According to r²SCAN, cubic dilithium sulfide has a mean atomic volume of 15.4 Å^3/atom. As measured, Li2S (Fm-3m) has a volume of 15.62 Å³/atom (diffraction).

At the r2SCAN+rVV10 level, tetragonal AuPF2 (space group I-42d) shows a magnetization M of 0.00 Bohr magnetons per atom.

At the r²SCAN level, rhombohedral Li4MgSb2 (space group R-3m) shows a magnetization M of 0.00 Bohr magnetons per atom.

At the r²SCAN level, orthorhombic Sc3ReC4 (space group Immm) (spin polarisation off) shows a mean atomic volume of 11.6 Å^3/atom.

At the HSE level, trigonal AgRh(CO3)2 (space group P-3c1) shows a calculated energy band gap of 3.85 eV.

At the r2SCAN+rVV10 level, orthorhombic Sr3Sc2O5I2 (space group Cmmm) shows a ρ_calc of 4.65 g/cc, an E_hull (compound itself excluded from the hull) of 11 meV per atom and a cohesive energy Ec of 5.79 eV/atom.

At the anisotropic Eliashberg theory in r2SCAN level, orthorhombic LaOs2B2 (space group Fddd) shows a Tc (anisotropic Eliashberg, r2SCAN) of 0.0 K.

At the r2SCAN+rVV10 level, tetragonal BaSnGeF (space group P4/nmm) shows a mean atomic volume of 24.3 Å^3/atom.